DFT results

Within GGA-PBEsol, the (01-12) face of Li2MgNi2 (R-3m, no. 166) (no spin) is found to have a surface energy of 0.78 J m-2.

Within r²SCAN, SrFeO4 (I4_1/amd, no. 141) is found to have a formation energy per atom of -1.83 eV per atom.

The (110) face of B2 MgTl (Pm-3m, no. 221) was studied in r²SCAN, where its work function Φ equals 3.81 eV.

Within GGA-PBEsol, Ba2YNbO6 (Fm-3m) is found to have a shear modulus G of 82 GPa and a Young's modulus of elasticity of 207 GPa. In the lab, it shows a Young's modulus of 217 GPa (nanoindentation).

Within r²SCAN+rVV10, SnSbSe2S2 (P-3m1, no. 164) is found to have a volume per atom of 25.5 Å³ per atom.

Within r²SCAN+rVV10, ZrCl4 (P21212) is found to have a formation energy per atom of -2.12 eV per atom. When ZrCl4 (P2/c) is measured, the formation enthalpy is -981.7 kJ/mol (powder, reaction calorimetry).

Within r²SCAN, Zr4Mn3Fe2Ni2Ru (Amm2, no. 38) is found to have a maximum local moment m_max of 2.77 μ_B, a μ0M of 0.00 T, an unsigned degree of spin polarisation at EF of 0.00 % and a ferromagnetic stabilization energy relative to the lowest competing magnetic order of -42 meV per magnetic atom.

Aurivillius-phase Bi2W2O9 (Pbcn, no. 60) was studied in HSE, where its calculated energy band gap equals 3.58 eV. Experiment gives Bi2W2O9 (aurivillius-like) a band gap of 3.0 eV.

Within r²SCAN, Ca2HfZr2C3O2 (I4/mmm, no. 139) is found to have a ρ of 6.37 g/cm³, a formation energy with respect to competing phases of 96 meV atom⁻¹, a cohesive energy (E_coh) of 6.85 eV per atom and a DOS at EF of 0.07 per eV per atom.

Within r²SCAN+U, NiSbF5 (C2/c, no. 15) is found to have a net magnetic moment μ of 0.00 μB per atom.

HgSnSe (Cmme, no. 67) was studied in r²SCAN+rVV10, where its ρ equals 8.30 g/cm³, its formation energy with respect to competing phases equals 43 meV atom⁻¹, its cohesive energy (E_coh) equals 2.58 eV per atom and its DOS at EF equals 0.13 per eV per atom.

KNaAgSeCl (Cmc2_1, no. 36) was studied in r²SCAN, where its ε∞ (r2SCAN) equals 5.00.

MgZn2O3 (P2_1/c, no. 14) was studied in the study of doping limits (r²SCAN, against HSE06's band edges), where its EC − EF at the n-type doping limit equals -1.27 eV and its lowest Fermi level attainable by p-type doping, referenced to the VBM equals 0.44 eV.

BeGaAlO4 (Imma) was studied in r²SCAN, where its ρ equals 4.70 g/cm³, its formation energy with respect to competing phases equals 89 meV atom⁻¹ and its cohesive energy (E_coh) equals 5.78 eV per atom.

Within HSE, HgW4S8 (Amm2, no. 38) is found to have a calculated energy band gap of 1.00 eV.

The (11-21) face of BaMgO2 (P3_121, no. 152) was studied in r²SCAN, where its surface energy equals 1.09 J m-2.